- vacancy-ordered double perovskite Rb2TiCl6 (Fm-3m), (111) surface, 11.8 Å film: DFT-PBEsol electron affinity 4.43 eV
- B32 LiZn, (111) surface, 10.5 Å thin film: DFT (LDA) (remark: doubtful: it includes the strain energy of another functional's geometry) surface energy 1.64 J/m²
- PbSn (R-3m, #166), (11-20) surface, 10.2 Å thin film: DFT-PBE (remark: doubtful: it includes the strain energy of another functional's geometry) surface energy 0.31 J/m²
- PtNiSi (I-4m2, #119), neutral Si antisite on the Ni site, 24-atom supercell, elemental reference states: MACE-MPA-0 (machine-learned potential) formation energy 1.65 eV
- TiVSi4 (P21/m, #11): DFT-PBEsol density of states within about 0.4 eV of the Fermi level 0.486 states/eV per atom
- TiMoN2 (P-3m1, #164), neutral B interstitial, supercell of 36 atoms: DFT-PBEsol density of states within about 0.4 eV of the Fermi level 0.300 states/eV per atom
- NaLiAl2O4 (C2/m, #12), (010) surface, 5.7 Å thin film: HSE06@PBE calculated smallest direct gap 5.202 eV
- rhombohedral indium monoselenide, two-dimensional structure, thickness 1 layer: PBE+D3(BJ) electron affinity 4.36 eV; vs experiment: InSe (layered, R3m): electron affinity 4.45 eV (few layers)
- GeSi2 (Imma, #74), (010) surface, 5.8 Å slab, dangling bonds saturated with H: HSE06@PBE ionization energy 4.90 eV
- Sn4S7Se (Cm, #8), two-dimensional structure, 2L: PBE+D3(BJ) (remark: doubtful) ionization energy 6.39 eV
- Fe3Ge (Pm-3m, #221), (111) surface, 6.2 Å thin film: DFT-PBE magnetic moment 1.65 μB per atom
- matlockite-type barium hydride chloride, (100) surface, 6.5 Å thin film: DFT-PBE ionization energy 4.42 eV
- Ge3C, (11-20) film, about 7 Å thick: DFT-PBE calculated smallest direct gap 0.486 eV
- pyrite-type stannic oxide: RPBE (remark: doubtful: it includes the strain energy of another functional's geometry) formation energy -1.36 eV per atom; vs experiment: SnO2 (tetragonal, P42/mnm): formation enthalpy -580.7 kJ/mol (298 K)
- Sr2PdO3 (Immm, #71), neutral O-site vacancy (next to 2 Pd), 30-atom supercell, elemental reference states: DFT-PBE formation energy 2.52 eV
- Ti2NbN3 (I4/mmm, #139), (001) surface, 6.4 Å thin film: DFT (LDA) (remark: doubtful: it includes the strain energy of another functional's geometry) surface energy 1.96 J/m²
- Pb4TeSSe2 (P4mm), (110) surface, 6.1 Å film: DFT-HSE06 calculated smallest direct gap 1.625 eV
- CrTaO4 (Cmmm), under -3% of biaxial strain in the (001) plane ({001} on the underlying tetragonal axes): DFT-PBE lattice constant a 6.324 Å, lattice constant b 6.441 Å, lattice constant c 3.134 Å
- Pt3PdSi4 (Pm, #6), Pd-site Co, substitution level 1/4: DFT-PBE lattice constant a 5.609 Å, lattice constant b 3.574 Å, lattice constant c 6.018 Å, mean distance from the doped site to its 10 nearest neighbours 2.604 Å, change in volume per atom -1.484 %
- Zr2CSn MAX phase, C-site B, substitution level 1/8: DFT-PBE (remark: doubtful) substitution energy 0.77 eV
- tantala (Ta2O5) (Cmmm, #65), Ta-site Mo, substitution level 1/8: vdW-DF2 net spin moment of the cell 1 μB, largest spin moment on one atom 0.718 μB
- beta-Sn (I41/amd): GFN1-xTB (tight binding) volume 22.3 Å³ per atom; vs experiment: volume 27.05 Å³/atom (diffraction)
- MgZnO2 (Pmmn), (100) surface, 6.1 Å film: DFT-PBE (remark: doubtful: the cells may differ in a second way, such as a distortion that only some of them made, so their differences needn't come from the stated change) mean distance to the nearest neighbour 1.990 Å, distance between the film's outermost nuclei 8.093 Å, shortest distance between two atoms 1.954 Å
- V2RuCoSi2 (Pmn21): MACE-MPA-0 (machine-learned potential) lowest optical phonon at the zone centre (negative if imaginary) 92.42 cm⁻¹
- InGaPAs (R3m), (11-20) surface, 4.1 Å film: revPBE+D3(BJ) calculated smallest direct gap 1.929 eV
- NiBrI (R3m, #160): rev-vdW-DF2 largest spin moment on one atom 1.232 μB
- BiCrS2Br2 (Pmm2, #25), two-dimensional structure, thickness 1 layer: rev-vdW-DF2 formation energy -0.65 eV per atom
- TaMoSe4 (Cm, #8), neutral Se-site vacancy (site 1 of 4), 36-atom supercell, elemental reference states: SevenNet-l3i5 (machine-learned potential) (remark: doubtful: it includes the strain energy of another functional's geometry) formation energy 2.22 eV
- hexagonal gallium(III) phosphide, neutral H interstitial, 36-atom supercell, Ga-rich conditions: revPBE+D3(BJ) (remark: doubtful: it includes the strain energy of another functional's geometry) formation energy 1.82 eV
- NaTl-type LiCd (Fd-3m), (111) surface, 15.3 Å film: BLYP (remark: doubtful: it includes the strain energy of another functional's geometry) surface energy 0.70 J/m²
- Mg2CdZn3Se6 (P3m1, #156), neutral Zn-site vacancy (site 1 of 3), supercell of 36 atoms: DFT-PBE (remark: doubtful: the moment doesn't fit the electron count, so bands are partly filled on this k-mesh) calculated widest gap near the Fermi level 1.363 eV, calculated gap between filled and empty levels 0.000 eV
- Fe3Co (Pmma, #51), (100) surface, 5.9 Å thin film: DFT (LDA) magnetic moment 2.40 μB per atom